Simulation summary

In the lab, RbSb (P21/c) shows a volume of 41.24 Å³/atom (293 K, diffraction). Within r2SCAN+rVV10, RbSb (P21/c) is found to have a V/N of 41.4 Å3/atom.
The (11-23) surface of Mg4ZnSe5 (R3m) was studied in r²SCAN, where its specific surface energy equals 0.63 J m⁻².
Within r2SCAN+rVV10, MoSi8As7S8 (P1) is found to have a formation energy per atom of -0.26 eV atom⁻¹.
Within RPBE, the (001) surface of Ba2PtAu (Amm2) is found to have an E_ads(N) from RPBE of 0.83 eV.
The (0001) surface of Ge3N4 (P31c) was studied in r2SCAN+rVV10, where its specific surface energy equals 2.30 J m⁻².
Within HSE06+D3, AgCd2AlTe4 (I-42m) is found to have a V/N of 31.3 Å3/atom.
NiPd5 (P4/mmm) was studied in r²SCAN, where its highest magnetic moment on any atom equals 1.11 μB, its μ_0M_s equals 0.36 T, its modulus of the electron spin polarization P(EF) equals 67 % and its E(lowest non-FM order) − E(FM) equals 28 meV per magnetic atom.
Tl2Cu2GeSe4 (Ibam) was studied in r2SCAN+rVV10, where its rigidity modulus equals 15 GPa and its elastic modulus equals 40 GPa.
Within r2SCAN+U, LiNiSnO4 (Imma) is found to have a crystal density of 5.36 g/cm3 and an energy relative to the most stable decomposition products of 40 meV/atom.
Within r²SCAN, Ra8HfTi7O24 (I4mm) is found to have a V/N of 14.0 Å3/atom.
Within r²SCAN, the (10-11) surface of TaN (P-62m) (slab: large) is found to have a r²SCAN adsorption energy of N of -1.63 eV.
Within HSEsol, Mg15BeTe8S8 (C2) is found to have a formation energy per atom of -1.23 eV atom⁻¹.
Within r²SCAN, the (131) surface of Mg3RhSn (Cmcm) is found to have a specific surface energy of 1.00 J m⁻².
Ba4InSbO8 (Cmmm) was studied in HSE06, where its theoretical bandgap energy equals 4.22 eV.
Within the study of a defect (r2SCAN, against HSE06's band edges, with one trapped carrier's self-interaction removed), a beryllium interstitial in SnGe2O6 (C2/c) is found to have a defect formation energy at mid-gap under the most favorable growth conditions of -0.91 eV and a formation energy of the interstitial with the Fermi level at midgap, referenced to the pure element of -4.18 eV.
A silver interstitial in MgB9N (R-3m) was studied in the study of a defect (r2SCAN, against HSE06's band edges), where its defect formation energy at mid-gap under the most favorable growth conditions equals 5.14 eV and its formation energy of the interstitial with the Fermi level at midgap, referenced to the pure element equals 5.14 eV.
Within r2SCAN+rVV10, Li3BiBr6 (C2) is found to have a rigidity modulus of 12 GPa and an elastic modulus of 29 GPa.
Within r²SCAN, the (100) surface of FeCo (Fd-3m) is found to have an electron work function of 3.77 eV.
Within r²SCAN, ScInGaAlO6 (Pna21) (no spin) is found to have a crystal density of 5.21 g/cm3 and an E_coh of 5.73 eV atom⁻¹.
Li2Sc3Pt3 (P63/mcm) was studied in r²SCAN, where its bulk modulus B0 equals 85 GPa.
Within HSE06+D3, Bi2OS2 (P4/nmm) is found to have a formation energy per atom of -0.71 eV atom⁻¹.
Cu3FeSe4 (P-43m) was studied in r²SCAN, where its V/N equals 21.1 Å3/atom.
BaAgIn2Sn (I4mm) was studied in r²SCAN, where its bulk modulus B0 equals 46 GPa.
Measurements on NiTe (P63/mmc) find a volume of 18.45 Å³/atom (diffraction). NiAs-type NiTe was studied in r2SCAN+rVV10, where its V/N equals 18.0 Å3/atom.
HfTeO5 (C2/c) was studied in HSE06, where its theoretical bandgap energy equals 3.90 eV.
The (21-30) surface of BaPd2Au3 (P6/mmm) was studied in r²SCAN, where its electron work function equals 3.81 eV.
PrPtSi (I41md) was studied in r²SCAN, where its V/N equals 21.7 Å3/atom.
Within r²SCAN, the (001) surface of Be15CoO16 (Cm) is found to have a specific surface energy of 1.43 J m⁻².
Within r²SCAN, monoclinic YNbO4 is found to have an electron polaron level below the CBM of 1.59 eV and a stabilization energy due to electron self-trapping of 0.65 eV.
Within r2SCAN+rVV10, HfTe3 (Cmcm) is found to have a crystal density of 8.29 g/cm3, an energy relative to the most stable decomposition products of 239 meV/atom, an E_coh of 4.05 eV atom⁻¹ and an electronic density of states at the Fermi level N(EF) of 0.26 per eV per atom.
Within r2SCAN+rVV10, BiCuSe2 (Pnma) is found to have a magnetic moment per atom of 0.00 μB/atom.
When MoAs2O7 (P21/c) is measured, the volume is 14.08 Å³/atom (293 K, diffraction). MoAs2O7 (P21/c) was studied in r2SCAN+U+rVV10, where its V/N equals 13.9 Å3/atom.